DFT results

Compound & Space group & System & expt. & Functional & Remark & Result \\
\hline
Al₂Er & P6/mmm & - & Al2Er (Fd-3m): ordered moment = 8.3 μB (for Er, neutron powder diffraction) & PBEsol+SOC & - & largest spin moment on one atom 2.353 μB; largest orbital moment on one atom, in size 3.297 μB \\
RhKF₆ & R-3 & P = 15 GPa & - & hybrid DFT (HSE06) & - & largest spin moment on one atom 1.161 μB \\
CrCuO₂ & Cmcm & P = 1.5 GPa & CrCuO2 (R-3m) at ambient pressure: ordered moment = 2.8 μB (single crystal, for Cr, 5 K, neutron diffraction) & DFT (LDA) & - & largest spin moment on one atom 2.820 μB \\
VMg₂O₄ & C2/m & - & - & PBEsol+SOC & - & largest spin moment on one atom 0.982 μB; largest orbital moment on one atom, in size 0.047 μB \\
MoSrF₆ & P312 & - & - & BEEF-vdW & - & largest spin moment on one atom 1.716 μB \\
VRb₂Cl₃F & Immm & +0.8% [001] uniaxial strain & - & mBEEF & not the ground state & largest spin moment on one atom 2.700 μB \\
CrSBr & Pmmn & - & ordered moment = 3.09 μB (orthorhombic FeOCl-type, for Cr, 1.8 K, neutron powder diffraction) & LDA+U & - & largest spin moment on one atom 2.878 μB \\
CrO2 & Fm-3m & on the lattice of WO2 & - & WC & - & largest spin moment on one atom 2.194 μB \\